Computed values

Hf6CN3 (Pm), -1.5% biaxial strain in the (100) plane by GGA-PBEsol → electronic density of states near the Fermi level (within about 0.2 eV) 0.509 states/eV per atom, E(ε) − E(0) 10.39 meV per atom, mean in-plane stress σ_∥ (positive = tensile) -8.158 GPa
Sc2InAl2N5 (C2/m), +1% biaxial strain in the (010) plane by GGA-PBE → calculated lowest direct band-gap energy E_dir 1.988 eV
rhombohedral CdMnSe₂ (R3̄m) by MACE-MPA-0 (machine-learned potential) → G_H 25.68 GPa, E_Hill 67.97 GPa, elastic constant C11 100.1 GPa, elastic constant C12 44.64 GPa, elastic constant C13 47.87 GPa, elastic constant C33 96.98 GPa
cubic BaSnO₃ (Pm3̄m), initial space group: Pm-3m by GGA-PBEsol → formation energy -2.26 eV per atom
trigonal Pb₆S₅Se (P3̄m1), +1.2% isotropic strain within the (0001) plane by GGA-PBE → strain component in the direction normal to (0001) -1.201 %
Sn2SSe (R-3m), -3% biaxial strain in the (10-10) plane, other dimensions held by PET-OMAD-S (machine-learned potential) → E(ε) − E(0) 18.79 meV per atom, mean in-plane stress σ_∥ (positive = tensile) -4.258 GPa
γ-AlH₃, uniaxial strain ∥ [100]: +1% by GGA-PBEsol → volume 9.6 Å3/atom [measured: unstrained AlH3 (Pnnm): volume = 9.52 Å³/atom (293 K, diffraction)]
monoclinic In₄NPAs₂ (Cm) by PBE+D3(BJ) (remark: doubtful: it includes the strain energy of another functional's geometry) → formation energy -0.01 eV per atom
LaLuO3 (P3m1) by LAK → electron effective mass m* 1.19 m_0
trigonal Pt₂Al₃ (P3̄m1), under 8 GPa by GGA-PBE → a 4.172 Å, lattice constant c 5.157 Å, density 10.06 g/cc, average nearest-neighbor distance 2.489 Å, shortest Pt–neighbor distance in the first coordination shell 2.473 Å, maximum first-shell bond length around platinum 2.957 Å [measured: Pt2Al3 (Ni2Al3 type, P-3m1) at ambient pressure: a = 4.207, c = 5.173 Å (powder XRD with LaB6 standard); Pt2Al3 (phase not stated) at ambient pressure: density = 9.862 g/cm³ (phase stable below 1794 K, X-ray)]
Ga5PAs4 (R3m) by DFT-LDA → calculated lowest direct band-gap energy E_dir 0.435 eV [measured: Ga5PAs4 (alloy, F-43m): band gap = 1.62 eV (300 K)]
hexagonal LaCd₂ (P6/mmm) by SCAN (remark: doubtful: it includes the strain energy of another functional's geometry) → formation energy -0.46 eV per atom
Cd5HgS3Se3 (Cm) by WC → hole effective mass m_h* harmonically averaged over directions 0.142 m_0
trigonal NiZnInSb (P3m1) by DFT-LDA → electronic density of states near the Fermi level (within about 0.2 eV) 0.402 states/eV per atom, mean Fermi speed 7.632 10⁵ m/s
B11 TiCu by GGA-PBEsol → volume 13.8 Å3/atom [measured: volume = 14.22 Å³/atom (diffraction)]
cubic Cu₂NiAl (Fm3̄m) by r²SCAN+rVV10 → volume 11.6 Å3/atom
WMoO₆, two-dimensional crystal, biaxially strained in plane by +2% by r²SCAN → calculated bandgap energy 0.16 eV
orthorhombic CoWP (Pnma), uniaxial strain ∥ [010]: -1% by GGA-PBEsol → electronic density of states near the Fermi level (within about 0.4 eV) 0.628 states/eV per atom, E(ε) − E(0) 1.035 meV per atom, uniaxial stress (tension positive) -2.547 GPa
GaAl4P5 (Imm2) by GGA-PBEsol → volume 20.4 Å3/atom
Au3Sn (P-6m2), at 7.5 GPa by DFT-LDA → volume change -4.835 %
monoclinic Cd₄SeSTe₂ (Pm), +1.2% isotropic strain within the (001) plane by Stillinger-Weber (force field) → volume 30.4 Å3/atom
tetragonal GeCuPF (P4/mmm) by GGA-PBE → lowest q = 0 optical phonon frequency ν_opt (minus sign if imaginary) -195.4 cm^-1
Fe (I4/mmm), +0.8% uniaxial strain along [100] by GGA-PBE → volume 10.8 Å3/atom [measured: unstrained Fe (Im-3m): volume = 11.64 Å³/atom (10 K, diffraction)]
wurtzite GaP, [0001], [112̄0] shear strain component = +3.6% by SevenNet-l3i5 (machine-learned potential) → E(ε) − E(0) 2.769 meV per atom, shear stress 1.178 GPa
cubic W₃Sb₇ (Im3̄m) by GGA-PBEsol → calculated bandgap energy 0.00 eV
orthorhombic AuInSn (Amm2) by PET-OMAD-S (machine-learned potential) → bulk modulus B 68 GPa
orthorhombic Ca₃SiO (Imma), +2% isotropic strain within the (001) plane by PET-OMAD-S (machine-learned potential) → volume 20.9 Å3/atom [measured: unstrained Ca3SiO (Pnma): volume = 20.98 Å³/atom (diffraction)]
monoclinic HfZrO₄ (Pc), uniaxial strain ∥ [010]: +2.4% by GGA-PBEsol → hole effective mass m_h* harmonically averaged over directions 2.204 m_0, E(ε) − E(0) 5.851 meV per atom, uniaxial stress (tension positive) 7.112 GPa
hexagonal CoNbSe₄ (P6̄m2), -0.5% isotropic strain within the (0001) plane by rev-vdW-DF2 → strain component in the direction normal to (0001) 0.381 %
tetragonal RbNaTa₂O₆ (P4/mmm) by SevenNet-l3i5+D3(BJ) (machine-learned potential) → formation energy -2.66 eV per atom
hexagonal CoRh (P6̄m2) by GGA-PBE → density 10.47 g/cc, average nearest-neighbor distance 2.600 Å, a 2.656 Å, lattice constant c 4.200 Å, ⟨d⟩ from the Rh site to its 12 NNs 2.628 Å
tetragonal Co₂NF (P4̄m2) by PET-MAD-S 1.6 (machine-learned potential) (remark: without LO-TO splitting) → ω_max(Γ) 798 cm^-1